Simulation summary

Sc2CS (R3m, #160); PET-MAD-S 1.6 (machine-learned potential); lowest zone-center optical phonon frequency (negative if imaginary): 63.78 cm^-1
B1 magnesium sulphide, +1% biaxial strain in the (001) plane; DFT-LDA; electron effective mass: 0.34 m₀
Heusler MnPd2Ge (Fm-3m, #225); DFT (PBE); mean density of states in a window of roughly ±0.2 eV centred on E_F: 0.517 states/eV per atom; avg. Fermi velocity v_F: 5.623 10⁵ m/s; spin polarization near E_F: -2.73 %; max. atomic spin moment m_s: 3.858 μB
TaNbC (P2/m, #10), -1% biaxial strain in the (001) plane; DFT (PBEsol); average volume per atom: 13.5 A^3/atom
Pt2SSe3 (P-3m1), P-3m1 order with 25% unlike pairs; DFT (PBE) (remark: doubtful: it includes the strain energy of another functional's geometry); E_f: -0.34 eV per atom
ordered Hf0.5Ti0.5S2 (P-4m2, #115); r2SCAN meta-GGA; directional harmonic mean hole mass ⟨1/m_h*⟩⁻¹: 0.343 m₀
double perovskite Cs2AgInF6 (Fm-3m, #225); HSE06 hybrid DFT; computed min. direct gap: 3.948 eV
MnZnPI (Cm), +2.25% biaxial strain in the (010) plane; PET-OMat-S (machine-learned potential); average volume per atom: 27.8 A^3/atom
ordered TiSi0.5Ge0.5 (Pmmm, #47); PET-OMat-S (machine-learned potential) (remark: without LO-TO splitting); highest-frequency Γ mode without LO–TO splitting: 355 cm^-1
2H-WSe2 (P63/mmc); optB88-vdW; average volume per atom: 21.3 A^3/atom [experiment: volume 20.15 Å³/atom (diffraction)]
GePb4 (R-3m, #166); DFT (PBE); mean density of states in a window of roughly ±0.2 eV centred on E_F: 0.287 states/eV per atom; Voigt–Reuss–Hill shear modulus: 10.92 GPa; Young's modulus E in the Hill approximation: 29.11 GPa; C11: 44.61 GPa; C12: 20.53 GPa; C13: 21.23 GPa
alpha-Si3N4 (P31c); HSE06@PBE; computed min. direct gap: 6.193 eV [experiment: optical gap 5.6 eV (powder, diffuse reflectance edge)]
nantokite (cuprous chloride), +1% uniaxial strain along [001]; DFT (PBEsol) (remark: without LO-TO splitting); highest-frequency Γ mode without LO–TO splitting: 172 cm^-1 [experiment: unstrained CuCl (F-43m): highest zone-centre phonon 166 cm⁻¹ (4.2 K, inelastic neutron scattering)]
cubic perovskite potassium calcium fluoride; r2SCAN meta-GGA; compression modulus: 55 GPa
ordered K0.5Na0.5HS (Pm, #6), -1.5% biaxial strain in the (001) plane; HSE06@PBE; computed band gap E_g: 3.92 eV
K2NaInAs2 (Ibam, #72); DFT (PBEsol); average volume per atom: 29.1 A^3/atom [experiment: volume 29.26 Å³/atom (diffraction)]